Simulation summary

## CaO3 in Aea2, orthorhombic
r2SCAN results
net moment: 0.00 μB/atom

## In2CuAsTe2 in I-4m2, tetragonal
HSE06 results
computed band gap: 0.57 eV

## ZrNa8O6 in R-3, rhombohedral
r2SCAN results
net moment: 0.00 μB/atom

## CaZn2N2 in P-3m1
HSE06 results
energy of formation: -0.40 eV/atom

## Fe2Si in P-3m1, trigonal, (0001) surface
r2SCAN results
adsorption energy of whole NH3 in r2SCAN: -1.05 eV

## sinoite (Si2ON2)
the study of doping limits (r2SCAN, against HSE06's band edges) results
n-type doping limit below the conduction-band bottom: 1.34 eV
p-type doping limit above the valence-band top: 1.36 eV

## Co2Si in P-62m
r2SCAN results
volume: 11.1 Å³/atom
experiment: Co2Si (Pnma): volume = 10.89 Å³/atom (diffraction)

## trigonal HfMo2O8 in P-3m1, (0001) surface
the study of adsorption in HSE06 (starting from r2SCAN's structures) results
adsorption energy of OH by HSE06: 2.79 eV